Q: What does rev-vdW-DF2 give for W2VSnS8 (space group Imm2, orthorhombic)?
A: The mean atomic volume is 19 A^3/atom.

Task: estimate the HSEsol result for Au3Sn (space group Fm-3m, cubic).
Answer: calculated band gap 0.0 eV

Task: estimate the PET-OMat-S (machine-learned potential) result for La3RuGa2Zn3 (space group P-62m).
Answer: arithmetic mean of the Voigt and Reuss shear moduli 21.23 GPa, modulus of elasticity (Hill average) 56.21 GPa, elastic tensor component C11 63.47 GPa, elastic tensor component C12 40.51 GPa, elastic tensor component C13 46.49 GPa and elastic tensor component C33 101.6 GPa

Task: estimate the PBEsol result for Rh3Ni3Ru2Al8 (space group P4/mmm).
Answer: mean atomic volume 13 A^3/atom

Q: What does PET-OMat-S (machine-learned potential) give for Sc2CrNi9 (space group P4/mmm, tetragonal) (+1.5% strain applied along the [001] axis)?
A: The mean atomic volume is 12 A^3/atom.

Q: What does HSE06 give for La2CdPtO6 (space group R-3, rhombohedral) (-1.2% strain applied along the [1-100] axis)?
A: The lattice constant c is 13.65 Å, the volumetric mass density is 8.259 g cm⁻³, the mean nearest-neighbour distance is 2.101 Å, the shortest center-to-vertex distance in the La coordination polyhedron is 2.345 Å, the distance from La to its farthest first-shell neighbor is 2.664 Å and the mean ε_trans is 0.454 %.

Task: estimate the PBEsol result for HgZn2Te3 (space group Cc).
Answer: ΔHf -0.3 eV atom⁻¹

Task: estimate the GFN1-xTB (tight binding) result for Mo2NbSnS8 (space group Amm2, orthorhombic).
Answer: electronic DOS in a window of about ±0.4 eV centered on the Fermi energy 0.557 states/eV per atom

Q: What does PBEsol give for AuZn2 (space group Immm, orthorhombic)?
A: The volumetric mass density is 12.11 g cm⁻³, the mean nearest-neighbour distance is 2.700 Å, the lattice constant a is 3.212 Å, the length of lattice vector b is 3.390 Å, the lattice constant c is 8.257 Å and the average of the 12 shortest interatomic distances from the Zn site is 2.799 Å.

Q: What does M06-SX give for Al6NP4As (space group P3m1, trigonal) (at 8 GPa)?
A: The onset energy of strong light absorption (abs. coeff. 10/μm) is 4.306 eV, the reflectance (589 nm) is 22.90 %, the index of refraction n for 589 nm light is 2.835, the extinction coefficient at 589 nm is 0.020, the index of refraction n for 193 nm light is 2.572 and the extinction coefficient at 193 nm is 3.261.

Task: estimate the HSE06 result for SrNi2Si2 (space group I4/mmm, tetragonal).
Answer: mean atomic volume 17 A^3/atom

Task: estimate the PET-OMAD-S (machine-learned potential) result for GaAl7Sb2As6 (space group Pm).
Answer: Debye temperature from elastic constants 327.8 K

Task: estimate the r2SCAN result for CoIrGe2 (space group P2_1, monoclinic) (+1.6% strain applied along the [001] axis).
Answer: distance from Co to its farthest first-shell neighbor 3.039 Å and mean ε_trans -0.725 %

Q: What does TM give for Sc2PBi (space group P6_3/mmc, hexagonal)?
A: The electronic DOS in a window of about ±0.2 eV centered on the Fermi energy is 0.639 states/eV per atom.

Task: estimate the Tersoff (force field) result for Ge3Si (space group C2/m) (+1.5% uniaxial strain along [100]).
Answer: energy relative to the unstrained structure 2.395 meV/atom and tension-positive uniaxial stress 2.320 GPa

Task: estimate the HSE06 result for Lu2C2N4O (space group C2/c, monoclinic) (-0.5% (001) biaxial strain).
Answer: calculated Eg^dir 5.146 eV, energy relative to the unstrained structure 0.507 meV/atom and average in-plane stress (tensile positive) -1.186 GPa

Q: What does r2SCAN give for TiCr5In2 (space group P-4m2, tetragonal)?
A: The mean atomic volume is 14 A^3/atom.

Task: estimate the rVV10 result for C6H16ClN (space group P31c, trigonal) (at 1 GPa) (remark: without LO-TO splitting).
Answer: highest Γ-point phonon frequency 3059 cm-1

Q: What does PET-OMat-S (machine-learned potential) give for PdNi2Ge4 (space group R-3m, rhombohedral)?
A: The B0 is 122 GPa.

Task: estimate the LDA result for IrSn2 (space group Fm-3m) (+1.5% biaxial strain in the (110) plane, other dimensions held).
Answer: electronic DOS in a window of about ±0.2 eV centered on the Fermi energy 0.455 states/eV per atom, mean Fermi speed 7.284 10⁵ m/s, energy relative to the unstrained structure 9.111 meV/atom and average in-plane stress (tensile positive) 4.341 GPa

Task: estimate the SevenNet-l3i5+D3(BJ) (machine-learned potential) result for CBr2OS (space group P2_1/c, monoclinic) (using the CCl2OS cell parameters) (remark: doubtful: it relaxed to a cell whose proportions differ from the given one's by over 8%).
Answer: B0 12 GPa

Task: estimate the HSE06 result for Rh4NiAl5 (space group P4/mmm, tetragonal).
Answer: ΔHf -1.2 eV atom⁻¹

Task: estimate the OFR2 result for TiRuAs (space group P-62m).
Answer: calculated band gap 0.0 eV

Q: What does BLYP give for BaZrV2O8 (space group P-3m1, trigonal)?
A: The electron effective mass m* is 1.12 mₑ.

Task: estimate the AM05 result for Sn4Ge4SeSTe6 (space group P-1) (remark: doubtful: it includes the strain energy of another functional's geometry).
Answer: ΔHf -0.2 eV atom⁻¹

Q: What does PET-OMat-S (machine-learned potential) give for Sc5HfLi4 (space group P4/mmm, tetragonal) (using the Sc5HfCu4 cell parameters)?
A: The arithmetic mean of the Voigt and Reuss shear moduli is 27.50 GPa, the modulus of elasticity (Hill average) is 72.40 GPa, the elastic tensor component C11 is 97.21 GPa, the elastic tensor component C12 is 50.59 GPa, the elastic tensor component C13 is 54.71 GPa and the elastic tensor component C33 is 79.09 GPa.

In the lab, unstrained BaNb2O6 (C2221) shows a band gap of 3.77 eV (powder, diffuse reflectance).
Q: What does HSE06 give for BaNb2O6 (space group Pmma, orthorhombic) (+1.6% (010) biaxial strain)?
A: The calculated Eg^dir is 3.868 eV.

Q: What does HSE06 give for ZnTiF6 (space group Fm-3m, cubic) (at 16 GPa)?
A: The mean atomic volume is 13 A^3/atom.

Q: What does SOGGA11 give for Hf3GeN2 (space group P63/mmc)?
A: The mean atomic volume is 14 A^3/atom.

Q: What does PBEsol give for CoPtNi3Al3 (space group Amm2, orthorhombic) (+0.5% (010) biaxial strain)?
A: The mean atomic volume is 12 A^3/atom.

Task: estimate the PBEsol result for Ga4BP5 (space group I-4m2).
Answer: mean atomic volume 18 A^3/atom

Q: What does HSE06 give for GaAl5N5Sb (space group P3m1, trigonal) (+0.75% (0001) biaxial strain)?
A: The calculated band gap is 0.0 eV.